{"formula": "Al2Pd2La", "sg": "P4/nmm", "xc": "GGA-PBEsol", "calculated electronic band gap [eV]": 0.0}
{"formula": "germanium dioxide (GeO2)", "sg": "P41212", "xc": "r2SCAN+rVV10", "compression modulus [GPa]": 24, "experiment": "GeO2 (rutile structure, P42/mnm): bulk modulus = 257.6 GPa (298 K, adiabatic)"}
{"formula": "TiLiCl3", "sg": "F222", "xc": "a study of an altermagnet's splitting in HSE06 (with r2SCAN+U+rVV10's k-mesh correction)", "remark": "from a coarse k-mesh", "HSE06-calculated average altermagnetic (AM) splitting of opposite-spin bands [eV]": 0.007}
{"formula": "SrB2O3F2", "sg": "P63cm", "xc": "HSE", "formation energy [eV/atom]": -3.1}
{"formula": "YNaI2Br2", "sg": "P2/m", "xc": "GGA-PBE", "formation energy [eV/atom]": -1.6}
{"formula": "NiScSi2", "sg": "Cmcm", "xc": "GGA-PBE", "atomic volume [A^3/atom]": 14}
{"formula": "indium monotelluride-I", "xc": "HSE", "magnetic moment per atom [Bohr magnetons per atom]": 0.0}
{"formula": "Mo2Cu3Cl9", "sg": "R32", "xc": "r2SCAN+rVV10", "formation energy [eV/atom]": -0.9}
{"formula": "FeKSe2", "sg": "I-42d", "xc": "r2SCAN+rVV10", "atomic volume [A^3/atom]": 28}
{"formula": "V2MgO3", "sg": "Immm", "xc": "r2SCAN+U", "maximum magnetic moment on an individual atom [μ_B]": 2.19, "magnetisation μ0M [T]": 0.00, "min(E_non-FM) − EFM [meV per magnetic atom]": -273}
{"formula": "CaCd2P2", "sg": "P-3m1", "xc": "HSEsol", "formation energy [eV/atom]": -0.7}
{"formula": "AuCd", "sg": "I213", "xc": "r²SCAN", "atomic volume [A^3/atom]": 20, "experiment": "AuCd (Pm-3m): volume = 18.30 Å³/atom (diffraction)"}